Computed values

Crystal  Symmetry  System  Functional  Remark  Result  experiment
Rb3LuGe3O9  P1  -  HSE06, on the structure from r²SCAN  -  optical dielectric constant ε_∞ calculated with HSE06 2.73  -
RhBe3  Pmmn  -  PBEsol  -  D_calc 5.85 g/cm3; electronic density of states at the Fermi level N(E_F) 0.31 per eV per atom  -
CaIn2S4  P-3m1  -  LDA  -  E_f -1.03 eV atom⁻¹  -
Hf2NbN3  R3m  -  r²SCAN  -  E_f -1.68 eV atom⁻¹  -
Cs2Na2BeP2  R-3m  gap: HSE06, wavelength: 589, thickness: 500  r²SCAN with independent particles and HSE06's gap, where absorption reaches 1 per μm  -  photon energy at α = 1 × 10⁴ cm⁻¹ 2.16 eV  -
KSnP  P3m1  -  r²SCAN+rVV10  -  total magnetic moment per atom 0.00 Bohr magnetons per atom  -
clinopyroxene MgGeO3  -  -  HSE06  -  theoretical band gap 4.61 eV  MgGeO3 (Pbca): optical gap = 5.68 eV (polycrystal, 295 K, diffuse reflectance)
EuTe2  I4/mcm  -  r²SCAN+rVV10  the magnetic order is undecided  total magnetic moment per atom 0.00 Bohr magnetons per atom  -
InAlSb2  P-4m2  -  r²SCAN+rVV10  -  D_calc 5.04 g/cm3; E_hull (compound itself excluded from the hull) 8 meV atom⁻¹; E_coh 3.21 eV atom⁻¹  -
B6Bi  Pm-3m  -  r²SCAN  -  mean atomic volume 10.7 Å³/atom  -
PdTeI  P42/mmc  -  r²SCAN+rVV10  -  E_f -0.35 eV atom⁻¹  -
MgBe2N2  P-3m1  temperature: 300, carriers: holes, doping: 19  r²SCAN's bands with HSE06's correction to the gap (with spin-orbit coupling)  -  theoretical band gap with SOC 5.41 eV  -